Simulation summary

[r2SCAN meta-GGA] monoclinic Nb₂AsP [Pc, No. 7], (010) slab, 4.8 Å thick film: calculated energy band gap = 0.0 eV
[vdW-DF2] L10 NiZn [P4/mmm, No. 123], (110) slab, 9.6 Å thick film: calculated energy band gap = 0.0 eV
[HSE06 hybrid DFT] Ba4Y2ScInSe10 [Cm]: calculated energy band gap = 2.4 eV
[HSE06 hybrid DFT] monoclinic HfSn₄S₁₀ [C2/m, No. 12], atomically thin sheet, layer count 1 (remark: doubtful: the k-mesh, or the interpolation on it, may be too coarse): calculated energy band gap = 2.0 eV
[DFT (PBEsol)] ReMoO6 [P4/mmm]: calculated energy band gap = 0.0 eV
[HSE06@PBE] fluorite CdF2 [Fm-3m], (110) surface, 11.2 Å film: calculated energy band gap = 5.2 eV; vs expt.: bulk CdF2 (Fm-3m): band gap 8.0 eV (approximate)
[GLLB-SC] orthorhombic Li₂PdO₂ [Immm, No. 71], (010) slab, 7.6 Å thick film: calculated energy band gap = 2.1 eV
[HSE06 hybrid DFT] monoclinic SnSSe [C2/m, No. 12], atomically thin sheet, layer count 1: calculated energy band gap = 1.5 eV; vs expt.: SnSSe (alloy, P-3m1): band gap 1.59 eV (nanostructure, diffuse reflectance)
[HSE06 hybrid DFT] 1T-PtTe₂: calculated energy band gap = 0.0 eV; vs expt.: PtTe2 (1T monolayer, P-3m1): band gap 0.51 eV (monolayer, film, scanning tunneling spectroscopy)
[HSE06@PBE] Sn2S3Se [Ima2]: calculated energy band gap = 1.5 eV
[HSE06 hybrid DFT] monoclinic AlP [C2/m, No. 12]: calculated energy band gap = 1.3 eV; vs expt.: AlP (F-43m): band gap 2.45 eV (300 K, indirect)
[DFT (PBEsol)] cubic diamond (C), (110) slab, 8.8 Å thick hydrogen-passivated film: calculated energy band gap = 2.1 eV; vs expt.: bulk C (diamond, Fd-3m): band gap 5.3 eV (300 K)